| compound | space group | system | measured | method | remark | result |
|---|---|---|---|---|---|---|
| α-Sr₂CrO₄ | I4/mmm | - | Sr2CrO4 (I4/mmm): band gap 0.3 eV (film, in-plane optical conductivity) | SCAN | - | theoretical electronic band gap 0.00 eV |
| antimony tribromide (SbBr₃) | C2/m | - | - | GW (G₀W₀@PBEsol) | - | theoretical lowest direct bandgap 3.218 eV |
| Ag1 Cl6 Cs2 Ga1 | P-3m1 | uniaxially strained by +0.8% along [0001] | - | SevenNet-l3i5+D3(BJ) (machine-learned potential) | - | strain energy per atom 0.198 meV atom⁻¹; σ (uniaxial, tension positive) 0.272 GPa |
| Si2 Ta1 Ti1 | Immm | - | - | PBEsol | - | average volume per atom 14.8 Å3/atom |
| Mg1 O6 Os1 Sr2 | Fm-3m | - | - | MACE-MPA-0 (machine-learned potential) | - | average volume per atom 12.7 Å3/atom |
| Ir5Sn7 | I4mm | +1.5% uniaxial strain along [001] | - | PBE | - | strain energy per atom 2.262 meV atom⁻¹; σ (uniaxial, tension positive) 2.534 GPa |
| Ge1 O8 Si1 Sn2 | Pmmm | - | - | PBE | doubtful: it includes the strain energy of another functional's geometry | formation energy from the elements -1.55 eV/atom |
| NiPtAsI | P3m1 | at 8 GPa | - | PBE | - | near-Fermi-level density of states (DOS, window half-width ≈ 0.2 eV) 0.465 states/eV per atom; mean Fermi speed 4.345 10⁵ m/s |
| O6 Sn1 Sr2 Ti1 | I4/m | - | - | optB88-vdW | - | average volume per atom 13.0 Å3/atom |
| Ge3Si3N8 | C2 | - | - | PBEsol | doubtful | direction-averaged hole mass mh (harmonic mean) 1.450 m0 |
| Ba2 Hg1 O3 | C2/c | - | - | MACE-MPA-0 (machine-learned potential) | - | B0 54 GPa |
| Al4 Ga1 N6 Sc1 | P3m1 | - | - | PBEsol | - | average electron effective mass 0.98 m0 |
| silver ferrite (AgFeO₂) | Cmcm | - | - | PBE | - | highest spin moment of any atom 3.579 μ_B |
| As1 Ba1 In1 | P3m1 | - | - | PBE | - | direction-averaged hole mass mh (harmonic mean) 0.249 m0; G_Hill 17.57 GPa; Hill Young's modulus EH 44.95 GPa; second-order elastic constant C11 61.13 GPa; second-order elastic constant C12 19.94 GPa |
| cubic strontium titanate | Pm-3m | uniaxially strained by +1% along [001] | unstrained SrTiO3 (perovskite, Pm-3m): smallest direct gap 3.75 eV (ellipsometry) | GW (G₀W₀@PBE) | - | theoretical lowest direct bandgap 3.527 eV |
| PbSiS3 | R3c | +1% uniaxial strain along [0001] | - | PET-OMat-S (machine-learned potential) | - | strain energy per atom 0.084 meV atom⁻¹; σ (uniaxial, tension positive) 0.124 GPa |
| L10 NiFe | P4/mmm | - | NiFe (alloy, Fm-3m): ordered moment 2.6 μB (for Fe, neutron diffuse scattering) | r2SCAN+rVV10 | - | near-Fermi-level density of states (DOS, window half-width ≈ 0.2 eV) 0.597 states/eV per atom; mean Fermi speed 5.314 10⁵ m/s; spin polarization near the Fermi level -56.71 %; highest spin moment of any atom 2.923 μ_B |
| Mo5 N6 Ti1 | P-3m1 | - | - | r2SCAN+SOC | doubtful: it includes the strain energy of another functional's geometry | formation energy from the elements -0.48 eV/atom |
| Cd1 Mg1 S1 Se1 | Pmm2 | uniaxially strained by +0.5% along [010] | - | CHGNet 0.3.0 (machine-learned potential) | - | average volume per atom 26.6 Å3/atom |
| CoNi3GeSi3 | Pm | - | - | BLYP | - | formation energy from the elements -0.24 eV/atom |
| cubic magnesium silicide | - | - | volume 21.22 Å³/atom (diffraction) | PET-OMat-S (machine-learned potential) | - | average volume per atom 21.5 Å3/atom |
| Al1 In4 Sb5 | Cm | - | - | LDA | - | average volume per atom 32.8 Å3/atom |
| nickeline (nickel arsenide) | - | biaxially strained by -2.4% in the (0001) plane | - | PBEsol | - | near-Fermi-level density of states (DOS, window half-width ≈ 0.2 eV) 0.534 states/eV per atom |
| VTiSi | F-43m | - | - | MACE-MPA-0 (machine-learned potential) | - | frequency of the lowest Γ-point optical mode (negative values denote imaginary frequencies) 205.2 cm-1 |
| Al1 O3 Ti1 | R3c | uniaxially strained by +3% along [1-100] | - | PBEsol | - | lattice constant a 5.058 angstrom; length of lattice vector c 13.27 angstrom; crystal density 4.259 g cm⁻³; mean nearest-neighbor separation 1.899 angstrom; distance from titanium to the closest atom in its first coordination shell 1.995 angstrom; maximum first-shell bond length around titanium 2.114 angstrom |
| InGa3AlP5 | Imm2 | - | - | SevenNet-0 (machine-learned potential) | - | average volume per atom 21.8 Å3/atom |
| As1 Ga2 P1 | P-4m2 | using the In₂PAs cell parameters | - | PET-OMAD-S (machine-learned potential) | without LO-TO splitting | highest phonon wavenumber at q = 0 (without LO–TO splitting) 262 cm-1 |
| Hg1 Mg5 S1 Se3 Te2 | Cm | - | - | PBEsol | - | distance from sulfur to the closest atom in its first coordination shell 2.496 angstrom; maximum first-shell bond length around sulfur 2.509 angstrom |
| F7 Li4 Ni1 | F-43m | - | - | PBE | without LO-TO splitting | highest phonon wavenumber at q = 0 (without LO–TO splitting) 674 cm-1 |
| I4 Li1 Na3 | P-43m | - | - | PW91 | - | frequency of the lowest Γ-point optical mode (negative values denote imaginary frequencies) 28.56 cm-1; average high-frequency dielectric constant 2.697 |
| MoN | P63/mmc | - | MoN (P63mc): volume 10.01 Å³/atom (diffraction) | r2SCAN | - | average volume per atom 10.0 Å3/atom |
| Cd1 Mg1 O3 Zn1 | P3m1 | - | - | HSE03 | - | theoretical electronic band gap 1.80 eV |